First-principles data

Calculations on NbV in Pm-3m with GGA-PBEsol (remark: without LO-TO splitting) yield a highest phonon wavenumber at q = 0 (without LO–TO splitting) of 242 cm⁻¹.
With GGA-PBE, we obtain for wurtzite ZnO in P63mc (+1.2% biaxial strain in the (0001) plane) a mean atomic volume of 12 A^3/atom. Experimentally, unstrained ZnO (P63mc) has a volume of 11.90 Å³/atom (293 K, diffraction).
Calculations on hafnium diphosphide in P6/mmm with GGA-PBEsol (remark: without LO-TO splitting) yield a highest phonon wavenumber at q = 0 (without LO–TO splitting) of 297 cm⁻¹.
Calculations on ZrVCSi in P4/mmm with GGA-PBE (remark: doubtful: it includes the strain energy of another functional's geometry) yield an enthalpy of formation of -0.2 eV/atom.
With SCAN, we obtain for hcp Y in P63/mmc (at 1 GPa) a near-Fermi-level density of states (DOS, window half-width ≈ 0.2 eV) of 1.851 states/eV per atom and an average Fermi velocity of 2.791 10⁵ m/s.
Calculations on aluminum arsenide with GGA-PBE yield a mean atomic volume of 24 A^3/atom. When it is measured, the volume is 22.67 Å³/atom (diffraction).
Calculations on AlTiN in I-4m2 with PET-OMAD-S (machine-learned potential) yield a minimum optical phonon frequency ω_min at the Γ point (imaginary modes negative) of 220.9 cm⁻¹.
With HSE, we obtain for CuLiO2 in C2/m a calculated smallest valence-to-conduction band gap at the same k-point of 2.754 eV.
Calculations on TiAu2Al in Fm-3m with r²SCAN yield a near-Fermi-level density of states (DOS, window half-width ≈ 0.2 eV) of 0.456 states/eV per atom and an average Fermi velocity of 4.921 10⁵ m/s.
Calculations on calcite-type indium borate with GGA-PBEsol yield a mean atomic volume of 11 A^3/atom. As measured, InBO3 (R-3c) has a volume of 10.36 Å³/atom (296 K, diffraction).
With MACE-MPA-0 (machine-learned potential), we obtain for GaBAs2 in P-4m2 a mean atomic volume of 19 A^3/atom.
Calculations on ordered In0.5Ga0.5N in P-4m2 (-2.4% uniaxial strain along [001]) with SevenNet-0 (machine-learned potential) yield a mean atomic volume of 14 A^3/atom.
Calculations on B1 cadmium oxide (at 2 GPa) with BLYP yield a calculated bandgap of 0.0 eV. Experimentally, CdO (Fm-3m) at ambient pressure has an optical gap of 2.1 eV (mostly optical values, may exceed electronic gap).
With LDA (VWN), we obtain for ordered PdGe0.5Si0.5 in P4/mmm a near-Fermi-level density of states (DOS, window half-width ≈ 0.2 eV) of 0.482 states/eV per atom and an average Fermi velocity of 6.630 10⁵ m/s.
With GGA-PBEsol, we obtain for NiCuAl in P3m1 a bulk resistivity × MFP, directional mean of 8.651 10⁻¹⁶ Ω m², a bulk resistivity × MFP, basal plane of 8.934 10⁻¹⁶ Ω m², a ρλ product along [001] of 8.136 10⁻¹⁶ Ω m², a Poisson's ratio (Voigt–Reuss–Hill average) of 0.328, a longitudinal sound velocity vl (polycrystalline) of 5.804 km s⁻¹ and a polycrystalline shear wave velocity of 2.938 km s⁻¹.
With GGA-PBEsol, we obtain for TaV in Pm-3m an enthalpy of formation of 0.0 eV/atom.